Simulation summary

LiGaS2 (Pna21) by r2SCAN -> calculated band gap 3.62 eV [lab value: band gap 4.15 eV]
tetragonal In2HgSe4 (I-4, tetragonal) by HSEsol -> calculated band gap 1.40 eV [lab value: band gap 1.45 eV]
orthorhombic HgBa2S5 (Pnma, orthorhombic) by optB88-vdW -> calculated band gap 1.56 eV
monoclinic Al2SrO4, at the r2SCAN geometry by G0W0 from r2SCAN, plus r2SCAN's shift by spin-orbit coupling -> calculated band gap 7.33 eV [lab value: optical gap 6.5 eV (onset of fundamental absorption in VUV spectra)]
Gd4GaSbS9 (Aea2), on the r2SCAN structure by PBEsol-1/2 -> calculated band gap 2.52 eV [lab value: band gap 2.41 eV (orthorhombic)]
monoclinic BaN6 (P2_1/m, monoclinic) by revPBE+D3 -> calculated band gap 3.84 eV
hexagonal Bi3TeO9B (P6_3, hexagonal), at the r2SCAN geometry by PBE0 -> calculated band gap 4.73 eV
monoclinic Zn2P2S6 (C2/m, monoclinic), structure from r2SCAN with the rVV10 vdW correction by HSE06 with spin-orbit coupling -> calculated band gap 3.18 eV [lab value: band gap 3.5 eV]